crystal & symmetry & system & theory & remark & result & measured \\
\hline
hcp cobalt & - & under biaxial strain of +1.2% in the (0001) plane & SevenNet-0 (machine-learned potential) & - & V/N 11.0 Å^3/atom & unstrained Co (P63/mmc): volume 11.08 Å³/atom (diffraction) \\
In$_4$Se$_3$S & #156 & under biaxial strain of +1% in the (0001) plane & PBE+D3(BJ) & - & elastic strain energy 1.329 meV atom⁻¹; mean in-plane stress (negative in compression) 0.741 GPa & - \\
InGaS2 & Pmn21 & - & LDA & - & V/N 20.8 Å^3/atom & - \\
ZnMgO$_2$ & #115 & +1% equibiaxial strain in (001), other strain components zero & LDA & without LO-TO splitting & ω$_{max}$(Γ) 542 cm^-1 & - \\
Al$_2$RuCo & #123 & - & optB86b-vdW & - & DOS near E$_F$ (about ±0.2 eV) 0.575 states/eV per atom; average v$_F$ 3.821 10⁵ m/s & - \\
SiGe5N8 & Pm & +1.5% biaxial strain in the (001) plane & PBEsol+D3(BJ) & - & CBM effective mass 0.28 m_e & - \\
rock-salt ErSb & Fm-3m & +2% biaxial strain in the (111) plane & PBE & - & V/N 30.8 Å^3/atom & unstrained ErSb (Fm-3m): volume 28.46 Å³/atom (diffraction) \\
WMoN2 & P-3m1 & at 8 GPa & r2SCAN & - & V/N 9.9 Å^3/atom & - \\
MnCuSb & #119 & -2% [110] uniaxial strain & PBE & - & V/N 18.8 Å^3/atom & - \\
Rh$_3$Pt$_7$ & #156 & - & PET-OMat-S (machine-learned potential) & without LO-TO splitting & ω$_{max}$(Γ) 212 cm^-1 & - \\
GaAlAs$_2$ & #156 & constrained to the AlGaP$_2$ lattice & HSE06@PBE & - & calculated smallest direct gap 2.074 eV & - \\
VTaS$_5$ & #107 & at p = 4 GPa & r2SCAN & - & DOS near E$_F$ (about ±0.2 eV) 0.502 states/eV per atom & - \\
Ru$_3$MoZr$_2$Si$_3$ & #38 & +2% [100] uniaxial strain & PBEsol & - & DOS near E$_F$ (about ±0.2 eV) 0.582 states/eV per atom; elastic strain energy 2.534 meV atom⁻¹; σ (uniaxial, tension positive) 2.659 GPa & - \\
Fe$_3$K$_2$Ge$_5$O$_{14}$ & #2 & - & r2SCAN & - & maximum atom-resolved spin moment 3.690 μB & - \\
InSc4N5 & I4/m & - & HSE03 & - & calculated bandgap energy 1.83 eV & - \\
AlGa$_3$PAs$_3$ & #38 & -1.6% [010] uniaxial strain & HSE06@PBE & - & calculated smallest direct gap 1.404 eV & - \\